Simulation summary

Formula	Space group	System	observed	Functional	Remark	Average volume per atom [Å³ per atom]
SnSi3Ge4	Cm	-0.8% biaxial strain in the (001) plane	-	GFN1-xTB (tight binding)	-	24
fluorite O₂Ti	-	-	O2Ti (P42/mnm): volume 10.41 Å³/atom (diffraction)	WC	-	9
F₆LuSc	P2/m, no. 10	-	-	PET-MAD-S 1.6 (machine-learned potential)	-	13
H₃KTi	Pm3̄m, no. 221	-	-	GGA-PBE	not the ground state	13